Heusler Co$_{2}$FeSi by r2SCAN meta-GGA → formation energy -0.42 eV/atom [experiment: formation enthalpy = -154 kJ/mol (powder, 298 K, high-temperature direct synthesis calorimetry)]
PdGa2Se4 (P42/mnm) by r²SCAN+rVV10 → volume 23.1 A^3/atom
CoNiGaAs (Pmn2$_{1}$) by r2SCAN meta-GGA → magnetization M 0.00 μB per atom
RuIrO$_{3}$ (Pm) by r2SCAN meta-GGA → D$_{calc}$ 10.21 g/cc, cohesive energy per atom 5.28 eV/atom, N(E$_{F}$) 0.455 per eV per atom
TlFeO(CO3) (Pbcm) by r²SCAN+U → volume 13.8 A^3/atom
Ag$_{2}$ZnSn (P4/mmm) by r²SCAN+rVV10 → volume 18.5 A^3/atom
Ni5Si11 (Im-3m), no spin by r2SCAN meta-GGA → D$_{calc}$ 4.74 g/cc, cohesive energy per atom 4.95 eV/atom, N(E$_{F}$) 0.131 per eV per atom
WReN$_{2}$ (P6$_{3}$/mmc) by r2SCAN meta-GGA → volume 10.4 A^3/atom
CoIn (P6/mmm) by r2SCAN meta-GGA → formation energy 0.02 eV/atom
(210) CuAl$_{2}$PN$_{4}$ surface (Pc) by r2SCAN meta-GGA (remark: may be polar) → surface energy σ 2.11 J/m2
PdPtZn$_{2}$ (I4/mmm) by the RPA on a reaction (on r²SCAN's orbitals) → RPA energy change ΔE on decomposition yielding solid Zn 1.04 eV per Zn atom
(111) Li$_{2}$BON surface (Pmmn) by r2SCAN meta-GGA → VBM depth below vacuum 4.56 eV